SnSi3 (space group P-4m2), on the lattice of GeSi3 by LDA (remark: doubtful) -> electronic DOS in a window of about ±0.2 eV centered on the Fermi energy 0.019 states/eV per atom
alpha-PbO (space group P4/nmm), -1.5% biaxial strain in the (001) plane by HSE06@PBE -> computed bandgap 1.8 eV; vs observed: unstrained PbO (tetragonal, P4/nmm): band gap 1.9 eV (indirect)
VAlO3 (space group R3c, rhombohedral), spins ferromagnetic by LDA -> net spin moment 0.4 μ_B/atom
NbWO4 (space group Pmn21, orthorhombic), +3.6% biaxial strain in the (001) plane, other dimensions held by PBE -> average distance from each atom to its closest neighbor 2.045 Å, shortest O–X distance (X in the first shell) 2.019 Å, first-shell O bond distance (max.) 2.140 Å
HfZrTi2N4 (space group Pmmm, orthorhombic), +0.8% biaxial strain in the (010) plane by PBE -> cell length a 3.161 Å, lattice parameter b 4.415 Å, unit-cell parameter c 6.328 Å, calculated density 7.926 g/cm^3, average distance from each atom to its closest neighbor 2.208 Å, shortest N–X distance (X in the first shell) 2.207 Å
antiperovskite Sr3PbO by PBE+D3 (remark: doubtful) -> atomic volume 28 A^3/atom; vs observed: volume 27.32 Å³/atom (diffraction)
InAlPSb (space group P3m1, trigonal) by LDA -> electronic DOS in a window of about ±0.2 eV centered on the Fermi energy 0.095 states/eV per atom
wurtzite AlN (space group P63mc), -1% biaxial strain in the (0001) plane by LDA -> E_strained − E_unstrained 3.044 meV/atom, avg. in-plane stress (+ = tension) -4.883 GPa
α-quartz germanium(IV) oxide (space group P3221, trigonal), +2.4% biaxial strain in the (0001) plane, other dimensions held by HSE06@PBE -> computed direct band gap 5.064 eV; vs observed: unstrained GeO2 (hexagonal, quartz type, P3121): band gap 6.6 eV
Ir2Ni2GeSi (space group P3m1, trigonal) by r2SCAN -> electronic DOS in a window of about ±0.2 eV centered on the Fermi energy 0.566 states/eV per atom
ZrSe2 (zirconium(IV) selenide), nanosheet by HSE06 -> electron affinity 4.9 eV
PbGe5C2 (space group P3m1, trigonal) by GFN1-xTB (tight binding) -> C33 104.8 GPa, C44 2.33 GPa
Mg2CdGe3O6 (space group Cm, monoclinic) by rSCAN (remark: doubtful: it includes the strain energy of another functional's geometry) -> formation energy per atom -1.7 eV/atom
CaZnO2 (space group P3m1, trigonal), -4.5% biaxial strain in the (11-20) plane, other dimensions held by LDA -> E_strained − E_unstrained 45.20 meV/atom, avg. in-plane stress (+ = tension) -12.07 GPa
ScTaFe3Pt3 (space group P-4m2, tetragonal), +2% biaxial strain in the (001) plane, other dimensions held by AM05 -> electronic DOS in a window of about ±0.2 eV centered on the Fermi energy 0.672 states/eV per atom, spin polarisation of the electronic states near the Fermi level -88.54 %, highest spin magnetic moment among all atomic sites 2.249 μ_B
TiWAl (space group P-6m2, hexagonal) by EAM (force field) -> compression modulus 135 GPa
MgFBr (space group P63/mmc, hexagonal), -1.2% uniaxial strain along [1-100] by optB88-vdW -> computed direct band gap 3.534 eV
AgCrS2 (silver chromium disulfide) (space group R3m, rhombohedral), +1.5% uniaxial strain along [1-100] by PBEsol -> net spin moment 0.8 μ_B/atom
LuBiAl2O6 (space group P4/mmm, tetragonal) by MACE-MPA-0+D3(BJ) (machine-learned potential) -> atomic volume 10 A^3/atom
Y2Sc2AlInN6 (space group P2/m), -1.5% biaxial strain in the (001) plane by mBJ -> computed direct band gap 1.780 eV
Cd2Hg2Se3Te (space group Pm, monoclinic), +4.5% shear strain between [100] and [001] by PBEsol -> average distance from each atom to its closest neighbor 2.666 Å, first-shell Se bond distance (max.) 2.669 Å
TiCoNiAl (space group Pmmm, orthorhombic) by PBE -> electronic DOS in a window of about ±0.2 eV centered on the Fermi energy 0.840 states/eV per atom, average band velocity magnitude at EF 3.125 10⁵ m/s
ordered Sn0.25Si0.75O2 (space group Pmm2, orthorhombic), -2% uniaxial strain along [001] by PBE -> cell length a 6.260 Å, lattice parameter b 6.274 Å, unit-cell parameter c 5.570 Å, calculated density 5.024 g/cm^3, average distance from each atom to its closest neighbor 1.797 Å, shortest Si–X distance (X in the first shell) 1.701 Å
Zn6S2Se3Te (space group Cm, monoclinic), -3.6% uniaxial strain along [010] by PET-OMat-S (machine-learned potential) -> atomic volume 23 A^3/atom
Fe6PtPd (space group P4/mmm) by PBEsol -> net spin moment 2.1 μ_B/atom
NbTeSe, sheet by PBE -> electronic DOS in a window of about ±0.2 eV centered on the Fermi energy 0.721 states/eV per atom
YAs3O8 (space group Cm, monoclinic) by MACE-MPA-0 (machine-learned potential) -> lowest ω_opt(Γ) (< 0 if imaginary) 58.46 cm⁻¹
As (arsenic), nanosheet by PBEsol -> electron affinity 3.9 eV
ordered Sn0.375Si0.625 (space group R3m, rhombohedral) by LAK -> computed direct band gap 0.419 eV
PbSi2Ge3 (space group I-4m2, tetragonal), I-4m2 order by PBE -> cell length a 4.118 Å, unit-cell parameter c 17.92 Å, calculated density 5.259 g/cm^3, average distance from each atom to its closest neighbor 2.504 Å
PbSrCuO3 (space group Imm2, orthorhombic) by PBE+rVV10L (remark: doubtful: it includes the strain energy of another functional's geometry) -> formation energy per atom -1.5 eV/atom
Pt6GeSi2 (space group P-62m, hexagonal) by r2SCAN -> electronic DOS in a window of about ±0.2 eV centered on the Fermi energy 0.193 states/eV per atom